When unstrained BaBiO3 (C2/m) is measured, the volume is 16.35 Å³/atom (diffraction). According to PBE+D3(BJ), monoclinic BaBiO3 (space group C2/m) (+3% biaxial strain in the (100) plane) has an atomic volume of 17 Å³/atom.